DFT results

We ran DFT (PBEsol) on cesium bisulfide [P21/m] (+1% biaxial strain in the (010) plane, other dimensions held) and found that its ε(0) is 11.7.

When InSrClBr2 [P21/m] (-2.4% biaxial strain in the (001) plane) is calculated with DFT (r2SCAN), the ε(0) is 10.3.

We ran DFT (r2SCAN) on AlMg2NaTe4 [I-42m] (at 1.5 GPa) (remark: doubtful: it relaxed to a cell whose proportions differ from the given one's by over 8%) and found that its ε(0) is 7.2.

We ran DFT (PBEsol) on Zn2CaSeO6 [R3] and found that its ε(0) is 17.6.

When PbSi4C5 [I-4m2] is calculated with DFT (PBEsol) (remark: doubtful), the ε(0) is 12.6.

When NaLaOTe [P4/nmm] (on the lattice of LaNaOSe) is calculated with DFT (r2SCAN), the ε(0) is 12.5.

We ran DFT (r2SCAN) on Hf3GeO8 [Pmmm] (remark: doubtful: two programs disagree under PBEsol) and found that its ε(0) is 26.4.

We ran DFT (r2SCAN) on LuScCs2S4 [P-3m1] and found that its ε(0) is 12.9.

We ran DFT (PBEsol) on CaBa2S3 [Immm] and found that its ε(0) is 20.2.

We ran DFT (PBEsol) on Sn3NO4F3 [R3] and found that its ε(0) is 15.0.

We ran DFT (r2SCAN) on enargite-type copper(I) tetrathiophosphate (-1.5% biaxial strain in the (010) plane) and found that its ε(0) is 9.9.

When K2Cs2OIBr [I4mm] (on the lattice of Cs2Rb2OIBr) is calculated with DFT (PBEsol), the ε(0) is 10.1.

When ordered Sn0.25Ge0.5Si0.25Te2 [P-4] is calculated with DFT (r2SCAN) (remark: doubtful: it relaxed to a cell whose proportions differ from the given one's by over 8%), the ε(0) is 11.7.

When Al2MgSe4 [I-42m] is calculated with DFT (LDA), the ε(0) is 8.3.

We ran DFT (PBEsol) on silver tantalate [C2/m] and found that its ε(0) is 14.2. Experiment gives AgTaO3 (R3c) a static permittivity of 150 (powder, dielectric measurement at 1 MHz).

When TlI [Fm-3m] is calculated with DFT (r2SCAN), the ε(0) is 16.8. Experiment gives TlI (Cmcm) a static permittivity of 20.4.

We ran DFT (PBEsol) on ordered Sn0.75Ge0.25O2 [P-4m2] (at 5 GPa) and found that its ε(0) is 13.0.

We ran DFT (r2SCAN) on tetragonal silver gallium disulfide (-3% biaxial strain in the (001) plane) and found that its ε(0) is 8.9. In the lab, unstrained AgGaS2 (chalcopyrite, I-42d) shows a static permittivity of 8.37.

We ran DFT (PBEsol) on CaSb2SnO6 [R3] (+0.75% shear strain between [1-100] and [0001]) and found that its ε(0) is 10.4.

We ran DFT (r2SCAN) on YC3O6H3 [R3m] and found that its ε(0) is 7.3.

When monocalcium gallate [P21] is calculated with DFT (PBEsol), the ε(0) is 10.7. In experiments on CaGa2O4 (phase not stated), the static permittivity is 10.6 (ceramic, at microwave frequency, sintered at 1275 C).

We ran r2SCAN+D3(BJ) on Y2ZnO4 [Fd-3m] and found that its ε(0) is 15.8.

When ZnMgRb2STe2 [Cm] (on the lattice of K2MgZnSTe2) is calculated with DFT (PBEsol), the ε(0) is 9.0.

We ran DFT (r2SCAN) on K2AsOF5 [I4mm] and found that its ε(0) is 5.2.